Calculations on tetragonal Sr2PbSnO6 (P4/mmm) with PBEsol yield an a-axis lattice constant of 4.147 angstrom, a c-axis lattice parameter of 8.306 angstrom, a crystal density of 6.943 g/cc and an avg. NN distance rNN of 2.218 angstrom.
With PBE, we obtain for NaBaIn2GaP4 (P-42m) (-3% uniaxial strain along [001]) an a-axis lattice constant of 6.566 angstrom, a c-axis lattice parameter of 5.907 angstrom, a crystal density of 3.805 g/cc, an avg. NN distance rNN of 2.633 angstrom, a d_min(Na–first shell) of 2.566 angstrom and a distance from sodium to the furthest atom in its first coordination sphere of 2.566 angstrom.
With PBEsol, we obtain for Hf2Ti2AlN3 (P-3m1) (+0.75% biaxial strain in the (0001) plane) an a-axis lattice constant of 3.096 angstrom, a c-axis lattice parameter of 23.86 angstrom, a crystal density of 8.744 g/cc, an avg. NN distance rNN of 2.244 angstrom, a d_min(N–first shell) of 2.088 angstrom and a distance from nitrogen to the furthest atom in its first coordination sphere of 2.250 angstrom.
With PBEsol, we obtain for rhombohedral RhPt (R-3m) ((10-10) biaxial strain, ε = -3%) an a-axis lattice constant of 2.774 angstrom, a c-axis lattice parameter of 12.91 angstrom, a crystal density of 17.84 g/cc, an avg. NN distance rNN of 2.643 angstrom, a d_min(Pt–first shell) of 2.643 angstrom and a distance from platinum to the furthest atom in its first coordination sphere of 2.774 angstrom.
Calculations on rhombohedral Cd5STe4 (R3m) (uniaxial strain ε = -0.8% along [11-20]) with PBEsol yield an a-axis lattice constant of 4.502 angstrom, a c-axis lattice parameter of 55.23 angstrom, a crystal density of 5.708 g/cc, an avg. NN distance rNN of 2.720 angstrom, a d_min(Te–first shell) of 2.782 angstrom and a distance from tellurium to the furthest atom in its first coordination sphere of 2.814 angstrom.
Calculations on tetragonal Cu2CdTiS4 (I-42m) ((110) biaxial strain, ε = -2.25%) with PBEsol yield an a-axis lattice constant of 5.447 angstrom, a c-axis lattice parameter of 10.32 angstrom, a crystal density of 4.514 g/cc, an avg. NN distance rNN of 2.292 angstrom, a d_min(Cd–first shell) of 2.497 angstrom and a distance from cadmium to the furthest atom in its first coordination sphere of 2.498 angstrom.
With PBE+D3(BJ), we obtain for trigonal MgB2F8 (P-3m1) an a-axis lattice constant of 5.150 angstrom, a crystal density of 2.452 g/cc and an avg. NN distance rNN of 1.457 angstrom.
Calculations on Ti3Se4 (C2/m) with r2SCAN yield an a-axis lattice constant of 13.72 angstrom, a length of lattice vector b of 3.609 angstrom, a c-axis lattice parameter of 6.423 angstrom, a crystal density of 5.337 g/cc, an avg. NN distance rNN of 2.587 angstrom and a lattice angle β of the conventional cell of 116.0 °.
Calculations on NbW2 (Fmmm) (+1.6% biaxial strain in the (001) plane) with PBE yield an a-axis lattice constant of 3.260 angstrom, a length of lattice vector b of 4.624 angstrom, a c-axis lattice parameter of 13.49 angstrom, a crystal density of 15.04 g/cc, an avg. NN distance rNN of 2.748 angstrom and a d_min(Nb–first shell) of 2.807 angstrom.
With PBE, we obtain for trigonal Hf2TiC3 (P-3m1) ((0001) biaxial strain, ε = +1.5%) an a-axis lattice constant of 3.274 angstrom, a c-axis lattice parameter of 7.800 angstrom, a crystal density of 10.11 g/cc, an avg. NN distance rNN of 2.282 angstrom, a d_min(Ti–first shell) of 2.248 angstrom and a distance from titanium to the furthest atom in its first coordination sphere of 2.248 angstrom.
With r2SCAN, we obtain for orthorhombic Pb2STe (Pmm2) ((100) biaxial strain, ε = +3%) an a-axis lattice constant of 4.326 angstrom, a length of lattice vector b of 6.471 angstrom, a c-axis lattice parameter of 4.746 angstrom, a crystal density of 7.175 g/cc, an avg. NN distance rNN of 2.970 angstrom and a d_min(S–first shell) of 2.809 angstrom.
With PBEsol, we obtain for orthorhombic Mn5FeSn2 (Amm2) an a-axis lattice constant of 4.220 angstrom, a length of lattice vector b of 5.369 angstrom, a c-axis lattice parameter of 9.288 angstrom, a crystal density of 8.963 g/cc, an avg. NN distance rNN of 2.482 angstrom and a d_min(Sn–first shell) of 2.684 angstrom.
With PBE, we obtain for orthorhombic NiNbPAs (Pnma) an a-axis lattice constant of 5.513 angstrom, a length of lattice vector b of 3.473 angstrom and a c-axis lattice parameter of 12.35 angstrom.
Calculations on orthorhombic W3MoGeSi7 (Amm2) ((010) biaxial strain, ε = -3%) with r2SCAN yield an a-axis lattice constant of 3.128 angstrom, a length of lattice vector b of 6.558 angstrom, a c-axis lattice parameter of 15.23 angstrom, a crystal density of 9.743 g/cc, an avg. NN distance rNN of 2.520 angstrom and a d_min(Ge–first shell) of 2.546 angstrom.
Calculations on CaPbNb2O6 (Amm2) (-1.5% uniaxial strain along [100]) with PBEsol yield an a-axis lattice constant of 3.977 angstrom, a length of lattice vector b of 7.967 angstrom, a c-axis lattice parameter of 7.980 angstrom, a crystal density of 6.950 g/cc, an avg. NN distance rNN of 2.119 angstrom and a d_min(Ca–first shell) of 2.536 angstrom.
With LDA, we obtain for hexagonal Be2Hf2AlSb (P-6m2) ((0001) biaxial strain, ε = +1.6%) an a-axis lattice constant of 3.979 angstrom, a c-axis lattice parameter of 6.958 angstrom, a crystal density of 9.117 g/cc, an avg. NN distance rNN of 2.479 angstrom, a d_min(Hf–first shell) of 2.843 angstrom and a distance from hafnium to the furthest atom in its first coordination sphere of 2.921 angstrom.
With PBEsol, we obtain for cubic Cr3Ge (Pm-3m) an a-axis lattice constant of 3.616 angstrom, a crystal density of 8.027 g/cc, an avg. NN distance rNN of 2.557 angstrom and a shortest Cr nearest-neighbor distance of 2.557 angstrom. Measurements on Cr3Ge (cubic, Pm-3n) find a density of 7.68 g/cm³ (theoretical).
With PBEsol, we obtain for rhombohedral Mn4Te3Se (R-3m) (uniaxial strain ε = -0.75% along [0001]) an a-axis lattice constant of 7.912 angstrom, a c-axis lattice parameter of 9.572 angstrom, a crystal density of 6.543 g/cc, an avg. NN distance rNN of 2.786 angstrom, a d_min(Te–first shell) of 2.786 angstrom and a distance from tellurium to the furthest atom in its first coordination sphere of 2.786 angstrom.
Calculations on monoclinic Fe5Ni (C2/m) (uniaxial strain ε = +2.4% along [010]) with PBEsol yield an a-axis lattice constant of 8.769 angstrom, a length of lattice vector b of 2.908 angstrom, a c-axis lattice parameter of 5.518 angstrom, a crystal density of 8.410 g/cc, an avg. NN distance rNN of 2.433 angstrom and a d_min(Fe–first shell) of 2.431 angstrom.
With PBEsol, we obtain for Na2PtH4 (I4/mmm) an a-axis lattice constant of 5.189 angstrom, a c-axis lattice parameter of 6.646 angstrom, a crystal density of 4.548 g/cc, an avg. NN distance rNN of 1.887 angstrom, a d_min(Pt–first shell) of 1.650 angstrom and a distance from platinum to the furthest atom in its first coordination sphere of 1.650 angstrom. Experimentally, Na2PtH4 (I4/mmm) has a = 5.27, c = 6.8 Å (diffraction).
Calculations on monoclinic Ge3Si3N8 (C2) (uniaxial strain ε = +2.4% along [001]) with LDA yield an a-axis lattice constant of 9.388 angstrom, a length of lattice vector b of 6.547 angstrom, a c-axis lattice parameter of 6.701 angstrom, a crystal density of 4.761 g/cc, an avg. NN distance rNN of 1.759 angstrom and a d_min(Si–first shell) of 1.730 angstrom.
Calculations on Li4GeO4 (P-1) (+1% biaxial strain in the (001) plane) with PBEsol yield an a-axis lattice constant of 5.186 angstrom, a length of lattice vector b of 5.213 angstrom, a c-axis lattice parameter of 7.583 angstrom, a crystal density of 3.049 g/cc, an avg. NN distance rNN of 1.853 angstrom and a d_min(Ge–first shell) of 1.750 angstrom.
With PBE, we obtain for rhombohedral TiSiO4 (R-3m) an a-axis lattice constant of 5.463 angstrom, a c-axis lattice parameter of 28.67 angstrom, a crystal density of 1.882 g/cc, an avg. NN distance rNN of 1.698 angstrom, a d_min(Ti–first shell) of 1.779 angstrom and a distance from titanium to the furthest atom in its first coordination sphere of 1.831 angstrom.
Calculations on quartz (SiO2) (P3221) ((0001) biaxial strain, ε = -2.4%) with PBE yield an a-axis lattice constant of 4.909 angstrom, a c-axis lattice parameter of 5.544 angstrom, a crystal density of 2.587 g/cc, an avg. NN distance rNN of 1.624 angstrom, a d_min(Si–first shell) of 1.624 angstrom and a distance from silicon to the furthest atom in its first coordination sphere of 1.629 angstrom. When unstrained SiO2 (P3121) is measured, a = 4.914, c = 5.406 Å (diffraction). When unstrained SiO2 (quartz, P3121) is measured, the density is 2.649 g/cm³ (298 K).